Computed values

## ferroelectric lithium niobate
HSE06 results
theoretical minimum direct band gap: 5.173 eV
measured: smallest direct gap = 4.0 eV (single crystal, 298 K, direct transition)

## K2CdZrO4 (space group I-4)
HSE06 results
theoretical minimum direct band gap: 4.670 eV

## RbPbH2 (space group C2)
r²SCAN+SOC results
theoretical minimum direct band gap: 1.729 eV

## RbCd2BO3Br2 (space group R32)
PBEsol results
theoretical minimum direct band gap: 3.188 eV

## NaIF6 (space group R-3)
r²SCAN0+SOC results
theoretical minimum direct band gap: 6.096 eV

## La2HfO5 (space group C2/c)
r²SCAN+D3(BJ)-ATM results
theoretical minimum direct band gap: 3.837 eV

## Sr4SbCl5 (space group Immm)
PBEsol results
theoretical minimum direct band gap: 1.254 eV

## Al2S3 (space group Imm2), on the lattice of Al2Se3
r²SCAN results
theoretical minimum direct band gap: 2.633 eV
measured: unstrained Al2S3 (P61): band gap = 4.1 eV

## LiCd2GaS4 (space group I-42m)
AM05 results
theoretical minimum direct band gap: 2.052 eV

## SiO2 (silica) (space group I4/m)
HSE06 results
theoretical minimum direct band gap: 8.512 eV
measured: SiO2 (P42/mnm): optical gap = 8.75 eV (single crystal, 290 K, optical absorption threshold)

## AgMgRhH6 (space group F-43m)
AM05 results
theoretical minimum direct band gap: 3.075 eV

## pyrochlore yttrium hafnate
PBEsol results
theoretical minimum direct band gap: 3.022 eV

## 2H-WTe2 (space group P63/mmc)
vdW-DF-cx results
theoretical minimum direct band gap: 1.022 eV

## luzonite-type InGa3P4 (space group P-43m)
evGW@r²SCAN results
theoretical minimum direct band gap: 2.244 eV

## FeRu3Ga12 (space group Amm2), +3.6% biaxial strain in the (001) plane
HSE06 results
theoretical minimum direct band gap: 0.990 eV
strain energy per atom: 31.24 meV/atom
average of the two in-plane principal stresses (tension taken as positive): 7.707 GPa

## MgTe (magnesium telluride) (space group F-43m), +2% uniaxial strain along [001]
TASK results
theoretical minimum direct band gap: 4.639 eV
measured: unstrained MgTe (zincblende, F-43m): band gap = 3.4 eV (direct, low temperature)